Computed values

| formula | symmetry | measured | theory | mean atomic volume [A^3/atom] |
|---|---|---|---|---|
| monoclinic scandium gallium sulfide Sc₂GaS₄ | No. 12 | - | r²SCAN | 22.6 |
| monoclinic manganese cobalt phosphide MnCoP₈ | No. 15 | - | r²SCAN | 14.7 |
| orthorhombic BaPdP₂O₇ | No. 62 | - | r²SCAN+rVV10 | 14.1 |
| tetragonal TaW₂ intermetallic | No. 123 | - | r²SCAN | 16.5 |
| monoclinic gadolinium sesquioxide | No. 12 | Gd2O3 (Ia-3): volume 15.70 Å³/atom (diffraction) | r²SCAN | 14.4 |
| Li2PdZn | Fm-3m | - | r²SCAN | 13.4 |
| TlSnO3 | Pm-3m | - | r²SCAN+rVV10 | 13.3 |
| tetragonal AlTiSbO₆ | No. 102 | - | r²SCAN | 10.3 |
| hexagonal ScTiTaMoC₄ | No. 186 | - | r²SCAN | 10.9 |
| monoclinic NaLi₂Ba₄AgB₄S₁₂ | No. 4 | - | r²SCAN | 24.0 |
| Ba4PtTe | R-3m | - | r²SCAN+rVV10 | 48.8 |
| Ga4WO6Se2 | Pm | - | r²SCAN+rVV10 | 12.9 |
| tetragonal cadmium antimonide CdSb₂ | No. 98 | - | r²SCAN+rVV10 | 31.5 |
| monoclinic lithium chromium oxide Li₂CrO₃ | No. 15 | - | r²SCAN+U | 8.2 |
| Be3Si2O7 | R32 | - | r²SCAN | 10.8 |
| ScSbSe2S | Pnma | - | r²SCAN | 26.2 |